First-principles data

When Ga₅Al₃P₆As₂ (Cm, monoclinic) is calculated with DFT-r2SCAN, the computed direct band gap is 2.028 eV.

When C₄H₄N₆S₂ (C2/c, monoclinic) (8 GPa) is calculated with vdW-DF2 (remark: doubtful), the electron band mass is 3.14 m_0.

We ran DFT-r2SCAN on AuCu₅Sn₆ (P3̄m1, trigonal) and found that its atomic volume is 19.4 Å^3/atom.

We ran SOGGA on Ti₂Cu₃ (P4/nmm, tetragonal) and found that its net magnetization is 0.06 μ_B/atom.

When Hg₂Cd₂S₃Te (Cm, monoclinic) is calculated with Stillinger-Weber (force field), the lowest Γ-point phonon frequency excluding acoustic modes (imaginary reported as negative) is 60.17 cm-1.

We ran SevenNet-0 (machine-learned potential) on elpasolite cesium silver bismuth chloride (-2.25% biaxial strain parallel to (001)) and found that its atomic volume is 32.5 Å^3/atom. As measured, unstrained Cs2AgBiCl6 (Fm-3m) has a volume of 31.43 Å³/atom (293 K, diffraction).

We ran PET-MAD-S 1.6 (machine-learned potential) on sodium zinc fluoride (R3c, rhombohedral) and found that its atomic volume is 11.9 Å^3/atom. Experimentally, NaZnF3 (Pnma) has a volume of 11.72 Å³/atom (293 K, diffraction).

We ran r2SCAN+D3(BJ) on TiMoS₄ (P6̄m2, hexagonal) (+1% biaxial strain parallel to (0001)) and found that its lattice strain perpendicular to the (0001) planes is -0.373 %.

We ran PET-MAD-S 1.6 (machine-learned potential) on In₂Al₅As₆Sb (R3m, rhombohedral) (uniaxial [11̄00] strain of +0.75%) and found that its atomic volume is 25.3 Å^3/atom.

We ran PBEsol+SOC on FeCo₂Pd (P4/mmm, tetragonal) (in the FeCo₂Ni lattice) and found that its net magnetization is 1.48 μ_B/atom.

We ran HSE06+BSE on LaIrH₆ (R3̄m, rhombohedral) and found that its real part of the complex refractive index at 589 nm with excitonic effects is 2.729.

We ran DFT-r2SCAN on BaVCoP2 (I-4m2) (at 6 GPa) and found that its near-Fermi-level density of states (DOS, window half-width ≈ 0.2 eV) is 0.614 states/eV per atom, its spin polarization near E_F is -21.83 % and its maximum site-projected spin moment is 1.204 μB.